Q: What does PET-MAD-S 1.6+D3(BJ) (machine-learned potential) give for PbCl2-type calcium fluoride?
A: The V/N is 12 A^3/atom.
As measured, CaF2 (Fm-3m) has a volume of 13.50 Å³/atom (100 K, diffraction).

Task: estimate the DFT (PBE) result for ZrHfN2 (P4/mmm).
Answer: length of lattice vector a 3.231 angstrom and c 4.570 angstrom